compound & space group & method & result & observed \\
\hline
Cd3Zn2Te5 & Imm2 & HSE06 & computed minimum direct energy gap 1.685 eV; hole eff. mass (directional harmonic avg.) 0.276 m0 & Zn0.40Cd0.60Te (alloy, F-43m): band gap 1.84 eV (film, 4.5 K, exciton photoluminescence plus binding energy) \\
TiTaCN & R$\bar{3}$m, No. 166 & PET-OMAD-S (machine-learned potential) & elastic tensor component C$_{44}$ 197.2 GPa; ν$_H$ 0.250; longitudinal wave velocity of the polycrystalline aggregate 6.910 km/s; polycrystalline shear wave velocity 3.990 km/s; Θ$_D$ (elastic) 607.7 K & - \\